Simulation summary

Formula & Symmetry & Method & Magnetization M [μB/atom] & observed \\
\hline
CoCd2MgO4 & Cm, monoclinic & HSEsol & 0.0 & - \\
manganese bismuthide & P63/mmc, hexagonal & DFT-PBE & 1.8 & net moment 2.05 μB/atom (at 5 K, by magnetometry, on a single crystal) \\
La2Mn17C2 & C2/m & DFT-PBE & 0.2 & - \\
MnFeAs & P-62m & DFT-PBEsol & 1.4 & - \\